DFT results

[mBEEF] Co1 La1 Sb2 (space group P4/nmm, #129): total magnetic moment per atom = 0.33 Bohr magnetons per atom
[rSCAN] Co3Pt2PdNi2 (space group Pmmm): total magnetic moment per atom = 1.10 Bohr magnetons per atom
[DFT (LDA)] PtCo3 (space group Pm-3m), -2.4% biaxial strain in the (110) plane: total magnetic moment per atom = 1.21 Bohr magnetons per atom
[DFT (PBEsol)] Co7 Sn1 (space group Fm-3m, #225): total magnetic moment per atom = 1.22 Bohr magnetons per atom
[DFT (LDA)] Mg1 N2 V1 (space group P6_3/mmc, #194), at the lattice parameters of MgMoN2: total magnetic moment per atom = 0.14 Bohr magnetons per atom
[DFT (r2SCAN)] Ni3PtPd3Al (space group C2/c): total magnetic moment per atom = 0.33 Bohr magnetons per atom
[r2SCAN+rVV10] rhombohedral CrCl3: total magnetic moment per atom = 0.75 Bohr magnetons per atom; vs expt.: saturation moment per atom 0.75 μB (rhombohedral low-temperature phase, in a saturating field, 2 K, magnetization)
[MS2] Br6 Ga1 In1 Mn1 (space group P312, #149): total magnetic moment per atom = 0.56 Bohr magnetons per atom
[hybrid DFT (HSE06)] F6 Na2 Re1 (space group P-3m1, #164): total magnetic moment per atom = 0.33 Bohr magnetons per atom
[HSE12s] Fe2 Pb3 Rh8 Sn1 Zn2 (space group I4/mmm, #139), uniaxial ε_[001] = +1.6%, ε⊥ = 0 (remark: doubtful: the run may have ended in a false, metastable or unconverged electronic or spin state): total magnetic moment per atom = 0.56 Bohr magnetons per atom
[rev-vdW-DF2] S4 Se6 Sn4 V1 (space group P3m1, #156): total magnetic moment per atom = 0.07 Bohr magnetons per atom
[SOGGA] Fe1 Mg5 Y3 (space group P-62m, #189), at the lattice parameters of Y3FeIn5: total magnetic moment per atom = 0.31 Bohr magnetons per atom
[LMBJ] LiMgFeO3 (space group Imm2), +1.5% uniaxial strain along [001], other dimensions held: total magnetic moment per atom = 0.00 Bohr magnetons per atom
[DFT (LDA)] Co2 Fe1 Ni1 (space group I-4m2, #119), (001) biaxial strain, ε = +0.8%: total magnetic moment per atom = 1.52 Bohr magnetons per atom
[DFT (r2SCAN)] Fe1 Ir3 Pd3 Pt1 (space group Pmm2, #25): total magnetic moment per atom = 0.51 Bohr magnetons per atom
[DFT (PBEsol)] Fe4 Ga1 N2 Zn1 (space group P-6m2, #187) (remark: doubtful: it relaxed to a cell whose proportions differ from the given one's by over 8%): total magnetic moment per atom = 0.32 Bohr magnetons per atom
[DFT (PBEsol)] PuRu2Si2 (space group Fmmm), +1.2% biaxial strain in the (001) plane (remark: not the ground state): total magnetic moment per atom = 0.00 Bohr magnetons per atom
[SCAN] Al1 F6 Mo1 (space group Fm-3m, #225): total magnetic moment per atom = 0.38 Bohr magnetons per atom
[GAM] Fe4 Hf1 Zr1 (space group F-43m, #216), -1% uniaxial deformation along [001]: total magnetic moment per atom = 1.21 Bohr magnetons per atom
[DFT (r2SCAN)] Co1 Fe3 Mn1 Pd1 (space group P3m1, #156): total magnetic moment per atom = 2.40 Bohr magnetons per atom
[hybrid DFT (HSE06)] As1 Co2 O6 (space group P-31m, #162): total magnetic moment per atom = 0.11 Bohr magnetons per atom
[DFT (PBEsol)] Cr1 I6 Li1 Rb2 (space group P-3m1, #164): total magnetic moment per atom = 0.30 Bohr magnetons per atom
[DFT (PBEsol)] Cd2 Co5 Fe1 (space group I4/mmm, #139): total magnetic moment per atom = 1.23 Bohr magnetons per atom
[vdW-DF2] Ce3 Te4 (space group I-43d, #220): total magnetic moment per atom = 0.57 Bohr magnetons per atom